Calculated properties

Crystal  Space group  Theory  Volume [Å³ per atom]  observed
SbO2 (diantimony tetroxide)  I4_1/amd  LDA  15  SbO2 (Pna21): volume = 12.83 Å³/atom (diffraction)
BaCu2GeS4  I-42m  MACE-MPA-0 (machine-learned potential)  22  BaCu2GeS4 (P31): volume = 21.65 Å³/atom (diffraction)